Calculated properties

Task: estimate the DFT-PBEsol result for tricadmium tellurate (Cd3TeO6) (P21/c) (-1% (001) biaxial strain) (remark: doubtful).
Answer: directional harmonic mean hole mass ⟨1/mh*⟩⁻¹ 2.362 m_0

Task: estimate the PBE+D3(BJ) result for CdHgBr4 (P-4m2).
Answer: ΔHf -0.81 eV atom⁻¹

Q: What does DFT-PBE give for TiO2 (Pnma)?
A: The total energy with respect to the C2/m structure is 12.43 meV atom⁻¹.

Q: What does DFT-PBEsol give for PtNi3Si8 (Cmmm)?
A: The volume is 13.8 Å³ per atom.

Task: estimate the MACE-MPA-0 (machine-learned potential) result for Cu3Ag3Sn2 (Pmm2).
Answer: modulus of rigidity (Hill average) 22.31 GPa, polycrystalline Young's modulus (Hill) 61.20 GPa, νH 0.371, speed of sound (longitudinal, polycrystalline) 3.454 km/s, polycrystalline shear wave velocity 1.562 km/s and θD from elastic constants 203.7 K

Q: What does DFT-PBE give for ZrO2 (P42/nmc) (+3% uniaxial strain along [110])?
A: The calculated band gap Eg is 3.77 eV.
When unstrained ZrO2 (tetragonal, P42/nmc) is measured, the band gap is 5.8 eV.

Q: What does DFT-PBEsol give for Ge7Si (P3m1) (+1% (0001) biaxial strain)?
A: The a is 4.030 Å, the lattice parameter c is 13.03 Å, the density is 4.861 g cm⁻³, the nearest-neighbor distance averaged over all atoms is 2.445 Å, the d_min(Si–first shell) is 2.401 Å and the longest Si bond length in the first coordination shell is 2.447 Å.

Task: estimate the DFT-PBE result for 2H-niobium(IV) sulfide (at a pressure of 8 GPa).
Answer: electronic DOS in a window of about ±0.2 eV centered on the Fermi energy 0.830 states/eV per atom

Task: estimate the DFT-PBEsol result for Si4Ge3Sn (Pm) (+2% (001) biaxial strain).
Answer: a 6.698 Å, b-axis lattice constant 4.060 Å, lattice parameter c 6.824 Å, density 4.017 g cm⁻³, nearest-neighbor distance averaged over all atoms 2.413 Å and d_min(Sn–first shell) 2.549 Å

Q: What does TPSS give for Ga2AlNAs2 (I-4m2)?
A: The ΔHf is -0.19 eV atom⁻¹.

Task: estimate the DFT-PBE result for Fe6CoPt (Amm2) (remark: doubtful: it includes the strain energy of another functional's geometry).
Answer: ΔHf -0.03 eV atom⁻¹

Q: What does DFT-PBE give for Ti2CrAg2 (I4/mmm) (at a pressure of 7.5 GPa)?
A: The electronic DOS in a window of about ±0.2 eV centered on the Fermi energy is 0.750 states/eV per atom, the spin polarization near EF is 15.37 % and the largest single-site spin moment (m_max) is 3.476 μ_B.

Task: estimate the PET-MAD-S 1.6 (machine-learned potential) result for InCu3O2 (P2).
Answer: volume 15.2 Å³ per atom

Q: What does DFT-PBE give for sphalerite zinc telluride (remark: doubtful)?
A: The average ε∞ is 9.226.
As measured, it has an electronic permittivity of 7.3 (zincblende).

Q: What does DFT-PBE give for MgSc2SiO6 (P-6m2)?
A: The bulk modulus K is 157 GPa.

Task: estimate the DFT-PBE result for In4GaAs5 (I-4m2).
Answer: min. optical phonon freq. at Γ (imag. as negative) 42.29 cm^-1

Q: What does rev-vdW-DF2 give for CrVS2Se2 (P3m1)?
A: The a is 3.174 Å, the lattice parameter c is 12.24 Å, the density is 5.051 g cm⁻³ and the nearest-neighbor distance averaged over all atoms is 2.364 Å.

Q: What does SevenNet-0 (machine-learned potential) give for InGaScAlSe6 (R3)?
A: The bulk modulus K is 60 GPa.

Q: What does SCAN give for BaAl2TiO6 (P4/mmm) (keeping the SrAl2TiO6 lattice)?
A: The calculated lowest direct bandgap is 1.120 eV.

Q: What does DFT (LDA) give for GaTaTe4 (P2/m)?
A: The electronic DOS in a window of about ±0.4 eV centered on the Fermi energy is 0.529 states/eV per atom.

Q: What does DFT-r2SCAN give for SnSi3O8 (Cmmm) (applied [010]–[001] shear of +1.12%)?
A: The conduction-band effective mass is 0.37 m_0.

Q: What does PBE0@PBE give for Lu3AsSe3 (R3m)?
A: The calculated band gap Eg is 1.85 eV.

Task: estimate the DFT-PBE result for RhCo2 (C2/m).
Answer: electronic DOS in a window of about ±0.2 eV centered on the Fermi energy 1.372 states/eV per atom, spin polarization near EF -43.91 % and largest single-site spin moment (m_max) 1.860 μ_B

Q: What does DFT-r2SCAN give for beta-disilver telluride (P21/c) (-4.5% (010) biaxial strain)?
A: The volume is 22.3 Å³ per atom.
Measurements on unstrained Ag2Te (P21/c) find a volume of 22.61 Å³/atom (diffraction).